Computed values

U2N2Te (P-3m1); PBEsol+SOC (remark: doubtful); magnetization M 0.5 μB/atom
AlGa3O6 (No. 146); DFT-LDA; electron effective mass m* 0.28 m₀
KNaSr2Cl6 (No. 146), +0.75% uniaxial strain along [11-20]; DFT (PBEsol); strain energy 0.071 meV per atom; tension-positive uniaxial stress 0.145 GPa
ZrSPo (No. 62), +3% uniaxial strain along [100], other dimensions held; r2SCAN+D3(BJ); average nearest-neighbour interatomic distance 2.703 Å; d_min(Zr–first shell) 2.544 Å; d_max from Zr to its first coordination shell 2.564 Å
Cs2NaNbOF5 (No. 107), +1% uniaxial strain along [110]; DFT (PBEsol); theoretical bandgap 0.0 eV
carbon diselenide (No. 136); MACE-MPA-0+D3(BJ) (machine-learned potential); lowest zone-center optical phonon frequency (negative if imaginary) 34.62 cm-1
CrIrTe (Cmcm); DFT-LDA; volume 19 A^3/atom
YIr3Si2 (No. 191); AM05; volume 16 A^3/atom
Ba2TlSbO6 (No. 225), -4.5% biaxial strain in the (001) plane; PET-MAD-S 1.6 (machine-learned potential); strain energy 56.12 meV per atom; average in-plane stress (σ_xx + σ_yy)/2 (tensile > 0) -14.92 GPa
Na2TiN2 (No. 164), on the lattice of Cu2TiN2; HISS; theoretical direct band gap 1.417 eV; ν_VRH 0.263; isotropic aggregate V_P 7.805 km/s; speed of sound (shear waves, polycrystal) 4.426 km/s; θ_D from elastic constants 678.2 K
GeSi5N8 (No. 82); evGW0@r2SCAN; theoretical bandgap 5.8 eV
MnI3 (P63/mcm), spins up-up-down-down; HSE06 hybrid DFT; magnetization M 0.0 μB/atom
CsMg4N2As (No. 123); DFT-LDA (remark: doubtful: it includes the strain energy of another functional's geometry); heat of formation -0.7 eV per atom
zinc diphosphide (No. 160), +1% biaxial strain in the (11-20) plane, other dimensions held; DFT-LDA; density of states within about 0.2 eV of the Fermi energy 0.329 states/eV per atom; mean Fermi velocity ⟨v_F⟩ 9.340 10⁵ m/s; strain energy 2.263 meV per atom; average in-plane stress (σ_xx + σ_yy)/2 (tensile > 0) 2.283 GPa
Mo2OsTe4 (No. 2); HSE06 hybrid DFT; heat of formation -0.3 eV per atom
CdHg3MgSe5 (No. 21); HSE06 hybrid DFT; heat of formation -0.6 eV per atom
In3AlP2Sb2 (No. 8); HSE06 hybrid DFT (remark: doubtful: it includes the strain energy of another functional's geometry); ΔE relative to the Fmm2 configuration -24.15 meV per atom
CaScAu (No. 189); HSE06 hybrid DFT; density of states within about 0.2 eV of the Fermi energy 0.673 states/eV per atom
CoRuAgCu (No. 25); r2SCAN meta-GGA; magnetization M 0.8 μB/atom
Sr8Ir4CoPt3 (R3m); HSE06 hybrid DFT; density of states within about 0.4 eV of the Fermi energy 0.396 states/eV per atom; DOS spin polarization near E_F -11.25 %; maximum local spin moment 2.071 μ_B
MgHgSeTe (No. 25); LAK; heat of formation -0.6 eV per atom
orthorhombic perovskite barium titanium oxide, +3% shear strain between [010] and [100]; PET-OMat-S (machine-learned potential); strain energy 4.018 meV per atom; τ_shear 3.177 GPa
boron monoselenide (No. 166); HSE06+D3; electron effective mass m* 0.34 m₀
indium mononitride (No. 216), at 10 GPa; GFN1-xTB (tight binding); volume 16 A^3/atom [measured: InN (P63mc) at ambient pressure: volume = 15.39 Å³/atom (diffraction)]